Simulation summary

DFT (r2SCAN) run on Cr3FeTa2 (R-3m) finished: V/N = 13.6 A^3/atom
DFT (r2SCAN) run on Cd3O2Cl2 (P21/c) finished: V/N = 18.5 A^3/atom
r2SCAN+U run on BiCuF5 (C2/c) finished: V/N = 15.4 A^3/atom
DFT (r2SCAN) run on Hf4Ni2Al5 (P2/m) finished: V/N = 17.3 A^3/atom
DFT (r2SCAN) run on CaCoNi (Imma) finished: V/N = 15.6 A^3/atom
r2SCAN+U run on Cs3O8P2Pu (C2/m) finished: V/N = 18.5 A^3/atom
r2SCAN+U run on Mn5O14Si4 (P-1) finished: V/N = 12.7 A^3/atom
DFT (r2SCAN) run on Hf2Cu2Al3 (Cmcm) finished: V/N = 16.1 A^3/atom
DFT (r2SCAN) run on Y2IrAuAl4 (Amm2) finished: V/N = 19.2 A^3/atom
DFT (r2SCAN) run on InIrLa2 (P4/mmm) finished: V/N = 27.2 A^3/atom
DFT (r2SCAN) run on BPd6Sc2 (R-3m) finished: V/N = 15.0 A^3/atom
r2SCAN+U+rVV10 run on Na2Cu(CO3)2·3H2O (P21/c) finished: V/N = 9.8 A^3/atom; vs expt.: volume = 10.18 Å³/atom (293 K, diffraction)
DFT (r2SCAN) run on L21 AlAu2Cu finished: V/N = 15.1 A^3/atom
DFT (r2SCAN) run on Cd2O12Rb2S3 (P2_13) finished: V/N = 14.8 A^3/atom; vs expt.: volume = 14.76 Å³/atom (293 K, diffraction)
DFT (r2SCAN) run on Pd12Sn3V (P4/mmm) finished: V/N = 15.7 A^3/atom
DFT (r2SCAN) run on Y2Co17 (R-3m) finished: V/N = 12.6 A^3/atom
DFT (r2SCAN) run on AcF7Rb3 (Cm) finished: V/N = 23.0 A^3/atom
r2SCAN+rVV10 run on Ag2Br9Cs3Sr (P-3m1) finished: V/N = 34.1 A^3/atom
DFT (r2SCAN) run on EuAl2 (Fd-3m) finished: V/N = 21.7 A^3/atom
DFT (r2SCAN) run on Ba2Ca3Au4 (P21/c) finished: V/N = 29.5 A^3/atom
DFT (r2SCAN) run on Pd3S4Sc (Pm-3n) finished: V/N = 17.9 A^3/atom
r2SCAN+rVV10 run on RbSSeU (R3m) finished: V/N = 30.0 A^3/atom
DFT (r2SCAN) run on B2Cr5Ge (I4/mcm) finished: V/N = 10.9 A^3/atom
r2SCAN+rVV10 run on C16H19BrO3 (P-1) finished: V/N = 9.0 A^3/atom
DFT (r2SCAN) run on Hf2Si4V3 (P2_1/c) finished: V/N = 14.6 A^3/atom
DFT (r2SCAN) run on GdLaSi3Zn6 (P-6) finished: V/N = 18.0 A^3/atom
DFT (r2SCAN) run on GeHf4Sb7 (Pm) finished: V/N = 23.1 A^3/atom
DFT (r2SCAN) run on CuNi3Y3 (Cmcm) finished: V/N = 18.4 A^3/atom
DFT (r2SCAN) run on Al2Ga4Sr3 (P-6m2) finished: V/N = 26.5 A^3/atom
DFT (r2SCAN) run on Au3Ga4SnSr2 (P-4m2) finished: V/N = 22.0 A^3/atom
DFT (r2SCAN) run on Ag3As2Ba (C2/m) finished: V/N = 22.7 A^3/atom
DFT (r2SCAN) run on Hf5Ru4Au (P4/mmm) finished: V/N = 17.4 A^3/atom